[hybrid DFT (HSE06)] Ni3Mo2NbTi6 [Cmmm]: calculated band gap = 0.00 eV
[PET-OMAD-S (machine-learned potential)] TiSiC2 [P3m1]: lowest optical phonon at the zone centre (negative if imaginary) = 193.2 cm⁻¹, mean lattice thermal conductivity at 300 K = 80.07 W/(m K), lattice thermal conductivity across the c axis at 300 K = 94.62 W/(m K), lattice thermal conductivity along the c axis at 300 K = 50.98 W/(m K), mean lattice thermal conductivity at 300 K with a single isotope of each element = 86.15 W/(m K)
[HISS] K3BO3 [P6_3/m]: calculated smallest direct gap = 3.311 eV
[Tersoff (force field)] zinc-blende GaAs, [111] axis strained uniaxially by +3.6%: volume = 23.0 Å³ per atom; vs measured: unstrained GaAs (F-43m): volume = 22.59 Å³/atom (diffraction)
[PET-OMat-S (machine-learned potential)] HgTe [F-43m], (110) biaxial strain, ε = +1%: energy relative to the unstrained cell = 1.744 meV/atom, mean in-plane stress, positive in tension = 0.717 GPa
[hybrid DFT (HSE06)] GaLa2Se [R-3m]: calculated band gap = 0.00 eV
[HISS] Ra4S3O [C2/m]: hole mass (harmonic mean over directions) = 0.548 m_e, energy of mixing from RaO and RaS in the P63/mmc structure = 93.33 meV/atom
[LAK] Li7Ni [Fm-3m]: volume = 16.7 Å³ per atom